Calculated properties

vdW-DF2 gives HfPt$_{8}$(100) surface (I4/mmm, tetragonal) (slab thickness = 16.8 Å) a calculated band gap of 0.00 eV.
PBEsol gives Na4UO5 (I4/m) a lattice constant a of 7.553 Å and a lattice constant c of 4.600 Å. In experiments on Na4UO5 (I4/m), a = 7.549, c = 4.637 Å (300 K, powder X-ray diffraction).
WC predicts that Ru6NiAl7 (R-3) has a density of states within about 0.4 eV of the Fermi level of 0.694 states/eV per atom.
TM gives In$_{2}$Ga$_{6}$AsPBi$_{6}$ (Imm2, orthorhombic) a calculated band gap of 0.00 eV.
rev-vdW-DF2 predicts that HfRe$_{2}$S$_{3}$Se$_{2}$Te (Cm, monoclinic) has a volume of 20.4 Å³/atom.
PBEsol gives substitutional chlorine on the sulfur site (next to 3 Sn) in WSn$_{3}$S$_{4}$Se$_{4}$ (R3m, rhombohedral) (site fraction 1/8) a substitution energy of -1.29 eV.
HSE06 predicts that Pd$_{2}$AuAg$_{2}$In$_{2}$(100) surface (C2/m, monoclinic) (slab thickness = 9.1 Å) has a density of states within about 0.2 eV of the Fermi level of 0.333 states/eV per atom.
HSE06 gives the (11-20) surface of ZrMo2SiC4 (P3m1) (6.8 Å film) (remark: doubtful) an electron affinity of 3.89 eV.
MS0 predicts that a neutral iridium-on-indium antisite in Ba$_{3}$Ir$_{4}$In$_{4}$ (I$\bar{4}$2m, tetragonal) (33-site supercell, all Δμ = 0 relative to the elemental phases) (remark: doubtful: it includes the strain energy of another functional's geometry) has a defect formation energy of 1.26 eV.
r²SCAN+rVV10 predicts that a neutral vacancy on the gallium sublattice (site 1 of 3) in Y$_{4}$CoGa$_{3}$ (Pmm2, orthorhombic) (32-site supercell, all Δμ = 0 relative to the elemental phases) has a defect formation energy of 2.25 eV.
HSE06 predicts that MoNi$_{2}$Cu(110) surface (P4/mmm, tetragonal) (slab thickness = 7.3 Å) has a work function of 4.36 eV.
r2SCAN predicts that a neutral Pt vacancy (next to 12 Pt) in Pt7Ag (Fm-3m) (32-atom cell, Ag-rich) has a defect formation energy of 1.42 eV.
MACE-MPA-0 (machine-learned potential) predicts that a neutral vacancy on the germanium sublattice (site 3 of 9) in Ge$_{9}$Si$_{5}$ (Cm, monoclinic) (42-atom cell, Si-rich growth conditions) has a defect formation energy of 2.20 eV.
SG4 gives a neutral hafnium-on-titanium antisite in HfWTi$_{2}$O$_{8}$ (Cmmm, orthorhombic) (supercell size: 24 atoms) a density of states within about 0.4 eV of the Fermi level of 0.498 states/eV per atom.
PBEsol gives substitutional lanthanum on the strontium site in SrSb$_{2}$ (P2$_{1}$/m, monoclinic) (site fraction 1/8) a lattice constant a of 4.761 Å, a lattice constant b of 4.347 Å, a lattice constant c of 8.899 Å, a mean distance from the doped site to its 10 nearest neighbours of 3.378 Å and a change in volume per atom of -1.768 %.
HSEsol predicts that a two-dimensional (2D) nanosheet of Th$_{2}$S$_{2}$SeH$_{2}$ (R$\bar{3}$m, rhombohedral) (3L) has a calculated smallest direct gap of 3.603 eV and a hole mass (harmonic mean over directions) of 0.895 m_e.
HSE06 gives a neutral Ru vacancy (site 1 of 2) in Ru2Ni3CuAl6 (P4mm) (48-atom cell) a density of states within about 0.4 eV of the Fermi level of 0.253 states/eV per atom.
HSE06 gives YZn$_{2}$Al$_{2}$ (I4/mmm, tetragonal) a density of states within about 0.4 eV of the Fermi level of 0.228 states/eV per atom.
MS0 gives CaPdMnGe$_{2}$(100) surface (I$\bar{4}$m2, tetragonal) (slab thickness = 4.1 Å) a net moment of 0.86 μB/atom.
r2SCAN predicts that a (100)-cut slab of RuAl$_{8}$ (film thickness ~13 Å, {110}-oriented with respect to the parent cubic axes, Ga in place of the outermost Al) has a density of states within about 0.2 eV of the Fermi level of 0.404 states/eV per atom.
PET-OMat-S (machine-learned potential) gives La substituting for Nb in Nb2AlC MAX phase (P63/mmc) (1 in 16) a substitution energy of 2.59 eV.
r2SCAN gives CSiGe2 (Pmn21) a density of states within about 0.4 eV of the Fermi level of 0.042 states/eV per atom and an energy of mixing from CSi3 and CGe3 in the Pmmn structure of 0.694 meV/atom.
r²SCAN+rVV10 predicts that substitutional cobalt on the germanium site in thortveitite-type scandium pyrogermanate (site fraction 1/8) has a calculated gap between filled and empty levels of 1.564 eV.
r²SCAN+SOC predicts that substitutional molybdenum on the niobium site (site 1 of 4) in Ta$_{2}$Nb$_{4}$As$_{3}$P$_{3}$ (Cm, monoclinic) (site fraction 1/12) (remark: doubtful: it includes the strain energy of another functional's geometry) has a substitution energy of 0.95 eV.